Computed values

* Ru₃Ir₃Ti₂ in P3̄m1, trigonal: HSE06 heat of formation -0.54 eV/atom
* Mg₃S₂Se in R3m, rhombohedral: r²SCAN+SOC heat of formation -1.59 eV/atom
* Ti3Co4Cu in R-3m: PBEsol heat of formation -0.36 eV/atom
* AlCoSr₂ in R3m, rhombohedral: PBEsol heat of formation -0.02 eV/atom
* W₂S₂SeTe, free-standing 2D crystal: PBEsol heat of formation -0.59 eV/atom
* SnIrTe₄ in P2/m, monoclinic: rVV10 heat of formation -0.19 eV/atom
* Mg₄CaBaAs₄ in Cmmm, orthorhombic: SevenNet-0 (machine-learned potential) heat of formation -0.88 eV/atom
* Cd3InTa2Pd18 in I4mm: r²SCAN heat of formation -0.44 eV/atom
* AlB₃P₄ in R3m, rhombohedral: PBEsol heat of formation -0.26 eV/atom
* NaZnF3 in R3c: LDA heat of formation -2.94 eV/atom [experimental value: NaZnF3 (Pnma): formation enthalpy -1344 kJ/mol (powder, 298 K, solution calorimetry in nitric acid)]
* In₃AuCa in I4mm, tetragonal: r²SCAN heat of formation -0.49 eV/atom
* LaZn2GeP in Cmcm: MACE-MPA-0 (machine-learned potential) heat of formation -0.60 eV/atom
* Ag₃POTe₃ in Cm, monoclinic: MACE-MPA-0 (machine-learned potential) heat of formation -0.29 eV/atom
* C₁₃H₁₇F₂N₅O₂Pt in P1̄, triclinic: r²SCAN+D3(BJ) heat of formation -0.29 eV/atom
* GaIr₃C in Pm3̄m, cubic: r²SCAN heat of formation 0.35 eV/atom
* Pt₂Co₃Mo₃ in Pmm2, orthorhombic: SevenNet-l3i5 (machine-learned potential) heat of formation -0.06 eV/atom
* SnCoRhBaSi in Imm2, orthorhombic: SevenNet-0 (machine-learned potential) heat of formation -0.58 eV/atom
* Sn2Hg2S3Te in R3m: PET-MAD-S 1.6 (machine-learned potential) heat of formation -0.18 eV/atom
* Al₅NiNbTa in Pmm2, orthorhombic: PBEsol heat of formation -0.32 eV/atom
* As2SeS2O2 in C2/c: r²SCAN+D3(BJ) (remark: doubtful) heat of formation -0.36 eV/atom
* Nb₅C₄N in R3̄m, rhombohedral: MACE-MPA-0 (machine-learned potential) heat of formation -0.64 eV/atom
* Pt₂TiZrSi₂ in R3m, rhombohedral: RPA@r²SCAN heat of formation -0.95 eV/atom
* PtMo₂ReTe₈ in P2/m, monoclinic: PET-OMat-S (machine-learned potential) (remark: doubtful: it includes the strain energy of another functional's geometry) heat of formation -0.02 eV/atom
* Zn₄Pd₇NiHf₄ in P4̄3m, cubic: MACE-MPA-0 (machine-learned potential) heat of formation -0.63 eV/atom
* ZnMg₅Be₂S₈ in C2, monoclinic: MACE-MPA-0 (machine-learned potential) heat of formation -1.22 eV/atom
* TaS2 in P-6m2: HSE06+D3(BJ) (remark: doubtful: it includes the strain energy of another functional's geometry) heat of formation -1.24 eV/atom [experimental value: TaS2 (P63/mmc): formation enthalpy -354 kJ/mol (powder, Kubaschewski's thermochemical tables)]
* C₁₄H₁₂N₂S₄ in P1̄, triclinic: r²SCAN+D4 heat of formation -0.01 eV/atom
* Ga₂Al₂Sc₃N₇ in R3m, rhombohedral: MACE-MPA-0 (machine-learned potential) heat of formation -1.17 eV/atom
* Ge₂Al₂S₅ in P3̄m1, trigonal: LDA (remark: doubtful: it includes the strain energy of another functional's geometry) heat of formation -0.78 eV/atom
* InZn₂SrGe in I4mm, tetragonal: PBEsol heat of formation -0.34 eV/atom
* CsBaAs in P-62m: MS-B86bl heat of formation -0.53 eV/atom
* BeSnMg₂Se₄ in C2/m, monoclinic: TPSS (remark: doubtful: it includes the strain energy of another functional's geometry) heat of formation -0.79 eV/atom